DFT results

With DFT (r2SCAN), we obtain for monoclinic BiLuO$_4$ [C2/c, No. 15] a dω_max/dP of 5.3 cm-1/GPa, a mode Grüneisen parameter γ(ω$_{max}$) of 1.20, a min. Grüneisen γ (modes ≥ 50 cm-1) of -2.0 and a bulk modulus of 146 GPa.
With DFT (r2SCAN), we obtain for MgP2O6 [C2/c] (at 600 K) a lattice thermal conductivity of 1.5 W m⁻¹ K⁻¹, a lattice thermal conductivity κ$_l$ in the absence of isotopic disorder of 1.5 W m⁻¹ K⁻¹, a phonon thermal conductivity for a grain size of 100 nm of 1.4 W m⁻¹ K⁻¹, a phonon thermal diffusivity of 0.51 mm²/s, a ρc_v of 2.97 MJ/(m³ K) and a heat-capacity-weighted anharmonic linewidth-to-frequency ratio in percent of 5.9.
With DFT (r2SCAN), we obtain for BaSr4O5 [C2/m] (at 300 K) a κ$_{lat}$ (a axis) of 4.1 W m⁻¹ K⁻¹, a b-direction phonon thermal conductivity k$_{ph}$ of 5.0 W m⁻¹ K⁻¹ and a κ$_L$ along c of 3.8 W m⁻¹ K⁻¹.
With DFT (r2SCAN), we obtain for Ca3LaRhO6 [R-3c] an rms displacement of O along c at 298 K of 0.085 Å and an O RMS displacement ⊥ c at 298 K of 0.100 Å.
Calculations on CrB-type HfAl [Cmcm] with PBEsol + spin-orbit coupling yield a temperature coefficient of resistance (TCR) at room temperature of 0.35 % per K, a volume resistivity at 77 K of 5.3 uOhm cm, a 300 K resistivity of a 8 nm line along the most conductive of the three axes of 21 uOhm cm, a current-weighted average electron MFP ⟨ℓ⟩ at room temperature of 4.9 nm, a τ$_{Drude}$ (300 K) of 8.2 fs and an electronic contribution to the thermal conductivity at room temperature (Wiedemann–Franz law) of 26 W m⁻¹ K⁻¹.
Calculations on CuGa5O8 [F-43m] with hybrid DFT (HSE06) yield an ion-clamped dielectric constant of 4.06, an optical refractive index of 2.02, a refractive index anisotropy (Δn) of 0.000, a R (below E$_g$) of 0.113 and an electronic polarizability of 17.4 Å³ per formula unit.
Calculations on YScN2 [R-3m] (at 300 K) with DFT (r2SCAN) yield a wavenumber below which vibrational modes carry 50% of the heat current of 118 cm-1 and a wavenumber below which vibrational modes carry 90% of the heat current of 331 cm-1.
Calculations on orthorhombic Mg$_3$MnO$_4$ [Pmmm, No. 47] with r²SCAN+U yield a root mean square displacement (RMSD) of O along the crystallographic a axis at 298 K of 0.067 Å, a √⟨u_b²⟩ of O at 298 K of 0.067 Å and an rms displacement of O along c at 298 K of 0.066 Å.
Calculations on Ca2LaInTe4 [P2/m] with r²SCAN+rVV10 (remark: may be too low, without LO-TO splitting) yield a maximum phonon wavenumber of 207 cm-1.
Calculations on rhombohedral In$_2$S$_5$Zn$_2$ [R3m, No. 160] (300 K) with r²SCAN+rVV10 yield a cutoff frequency for 50% of the phonon heat transport in 100 nm grains of 67 cm-1 and a cutoff frequency for 90% of the phonon heat transport in 100 nm grains of 116 cm-1.
With HSE06 + spin-orbit coupling, we obtain for hole-type charge carriers in tetragonal Bi$_2$Cu$_2$O$_2$SSe [P4mm, No. 99] a (S²σ/τ)_max at room temperature of 23 ×10¹⁰ W/(m K² s), a (S²σ/τ)_max at T = 600 K of 45 ×10¹⁰ W/(m K² s) and a (S²σ/τ)_max at T = 900 K of 62 ×10¹⁰ W/(m K² s).
In experiments on Bi2Se3 (R-3m), the thermal conductivity is 1.63 W/(m K) (roughly, in the basal plane, the lattice's part, at room temperature, on a bulk sample) and the thermal conductivity is 1.8 W/(m K) (300 K, less the electrons' part). Calculations on monoclinic Bi$_2$Se$_3$ [P2$_1$/m, No. 11] (300 K) with r²SCAN+rVV10 yield a κ$_{lat}$ (a axis) of 0.64 W m⁻¹ K⁻¹, a b-direction phonon thermal conductivity k$_{ph}$ of 1.3 W m⁻¹ K⁻¹ and a κ$_L$ along c of 0.74 W m⁻¹ K⁻¹.
Calculations on Ba2Bi3 [Immm] with PBEsol + spin-orbit coupling yield a plasma frequency of 3.3 eV, a root-mean-square Fermi velocity of 0.59 ×10⁶ m/s, a total DOS at the Fermi level (both spins) of 0.44 per eV per atom, an electron-phonon coupling parameter λ$_{ep}$ of 0.66, a λ$_{tr}$ of 0.74 and a phonon energy at 50% of the integrated transport EPC strength λ$_{tr}$ of 6.7 meV.
Calculations on rhombohedral B$_6$Ba$_7$FeO$_{18}$ [R$\bar{3}$, No. 148] (300 K) with r²SCAN+U yield a median MFP of heat-carrying phonons of 15 nm, a v$_{median}$ of heat-carrying phonons of 2.0 km s⁻¹ and a median lifetime of heat-carrying phonons of 7.4 ps.
With DFT (r2SCAN), we obtain for MgZrIrAl [F-43m] a Kurtz–Perry effective second-harmonic generation coefficient d$_{KP}$ of 11.3 pm/V, a max. d$_{SHG}$ (all polarizations parallel) of 15.4 pm/V, an optical refractive index of 4.179 and a Miller's rule coefficient Δ of 0.003 pm/V.
With DFT (r2SCAN), we obtain for trigonal O$_6$Sb$_2$Sn [P$\bar{3}$1m, No. 162] an ω$_{LO}$,max of 664 cm-1.
Calculations on melilite-type Be$_2$Gd$_2$GeO$_7$ with DFT (r2SCAN) yield a maximum phonon wavenumber of 1019 cm-1, a highest zone-center longitudinal optical phonon frequency of 1003 cm-1, a phonon band centre of 437 cm-1, a Debye characteristic temperature from the first moment of the phonon spectrum of 838 K, a largest phonon DOS gap of 63 cm-1 and a zero-point energy (ZPE) of 81.3 meV atom⁻¹.
Calculations on cubic IrMnSnTi [F$\bar{4}$3m, No. 216] (300 K) with DFT (r2SCAN) yield a cutoff frequency for 50% of the phonon heat transport in 100 nm grains of 46 cm-1 and a cutoff frequency for 90% of the phonon heat transport in 100 nm grains of 149 cm-1.
With DFT (r2SCAN), we obtain for Tl2Mg(SeO4)2·6H2O [P21/c] a root mean square displacement (RMSD) of Tl along the crystallographic a axis at 298 K of 0.186 Å, a √⟨u_b²⟩ of Tl at 298 K of 0.183 Å, an rms displacement of Tl along c at 298 K of 0.189 Å, a root mean square displacement (RMSD) of Mg along the crystallographic a axis at 298 K of 0.136 Å, a √⟨u_b²⟩ of Mg at 298 K of 0.134 Å and an rms displacement of Mg along c at 298 K of 0.128 Å.
Calculations on orthorhombic AlBaNaS$_3$ [Pnma, No. 62] (300 K) with DFT (r2SCAN) yield a wavenumber below which vibrational modes carry 50% of the heat current of 35 cm-1 and a wavenumber below which vibrational modes carry 90% of the heat current of 215 cm-1.
With DFT (r2SCAN), we obtain for trigonal Ba$_5$Ir$_2$O$_9$ [P321, No. 150] (300 K) a lattice thermal conductivity of 1.7 W m⁻¹ K⁻¹, a lattice thermal conductivity κ$_l$ in the absence of isotopic disorder of 1.8 W m⁻¹ K⁻¹, a phonon thermal conductivity for a grain size of 100 nm of 1.4 W m⁻¹ K⁻¹, a phonon thermal diffusivity of 0.83 mm²/s, a ρc_v of 2.11 MJ/(m³ K) and a heat-capacity-weighted anharmonic linewidth-to-frequency ratio in percent of 2.0.
Calculations on ferroelectric Bi$_2$Nb$_2$O$_9$Sr with DFT (r2SCAN) yield a maximum Pockels coefficient r$_{max}$ of 24.7 pm/V, a (n³r)_max of 313 pm/V and a max. EO figure of merit n³r/ε$_r$ (ε$_r$ parallel to the field) of 6.23 pm/V.
With r²SCAN and r²SCAN+rVV10, we obtain for C5H12CuIN2S [P-1] a static dielectric constant κ of 4.
With DFT (r2SCAN), we obtain for trigonal O$_9$P$_3$Sn [P312, No. 149] an ion-clamped dielectric constant of 2.41, an ε$_{ion}$ of 4.89, an optical refractive index of 1.55, a refractive index anisotropy (Δn) of 0.059, a R (below E$_g$) of 0.047 and an electronic polarizability of 16.2 Å³ per formula unit.
With HSE06 + spin-orbit coupling, we obtain for holes in AgCuIn2Te2Se2 [C2] a Seebeck coefficient at 600 K and a carrier concentration of 1e+18 cm⁻³ of 538 uV/K, a Seebeck coefficient at 600 K and a carrier concentration of 1e+19 cm⁻³ of 347 uV/K, a Seebeck coefficient at 600 K and a carrier concentration of 1e+20 cm⁻³ of 183 uV/K and a Seebeck coefficient at 600 K and a carrier concentration of 1e+21 cm⁻³ of 78 uV/K.
With r²SCAN+rVV10, we obtain for monoclinic BeTe$_2$Zn [Cm, No. 8] (remark: without LO-TO splitting) a highest Γ-point phonon frequency of 467 cm-1.
Calculations on orthorhombic P$_2$Ti [Pnma, No. 62] with DFT (r2SCAN) yield a plasma frequency along the a axis of 2.4 eV, a Drude plasma frequency along b of 2.5 eV and a ħω_p,c of 1.7 eV.
With DFT (r2SCAN), we obtain for hexagonal BaHfO$_9$Si$_3$ [P$\bar{6}$c2, No. 188] (remark: signs depend on the cell's orientation) a SHG coefficient d$_{22}$ of 0.43 pm/V.
With HSE06 + spin-orbit coupling, we obtain for hole-type charge carriers in orthorhombic MgO$_3$Zn$_2$ [Immm, No. 71] a (S²σ/τ)_max at room temperature of 37 ×10¹⁰ W/(m K² s), a (S²σ/τ)_max at T = 600 K of 92 ×10¹⁰ W/(m K² s) and a (S²σ/τ)_max at T = 900 K of 130 ×10¹⁰ W/(m K² s).
Calculations on orthorhombic O$_{13}$P$_4$Y$_2$ [C222$_1$, No. 20] with DFT (r2SCAN) yield a Kurtz–Perry effective second-harmonic generation coefficient d$_{KP}$ of 0.03 pm/V, a max. d$_{SHG}$ (all polarizations parallel) of 0.05 pm/V and a Miller's rule coefficient Δ of 0.008 pm/V.
Calculations on trigonal InSeSn [P$\bar{3}$m1, No. 164] (600 K) with r²SCAN+rVV10 (remark: metallic, and in good metals electrons carry most of the heat; the lattice part leaves out scattering by electrons, so may be too high) yield a single-grain lattice thermal conductivity κ$_l$ (a axis, 100 nm grain) of 1.9 W m⁻¹ K⁻¹, a lattice thermal conductivity κ$_L$ of an individual 100 nm crystallite along the b axis of 1.9 W m⁻¹ K⁻¹ and a lattice contribution to the thermal conductivity along c within one grain of size 100 nm of 0.38 W m⁻¹ K⁻¹.
With DFT (r2SCAN), we obtain for hexagonal N$_2$SeZr$_2$ [P6$_3$/mmc, No. 194] (600 K) a single-grain lattice thermal conductivity κ$_l$ (a axis, 100 nm grain) of 7.8 W m⁻¹ K⁻¹, a lattice thermal conductivity κ$_L$ of an individual 100 nm crystallite along the b axis of 7.8 W m⁻¹ K⁻¹ and a lattice contribution to the thermal conductivity along c within one grain of size 100 nm of 4.5 W m⁻¹ K⁻¹.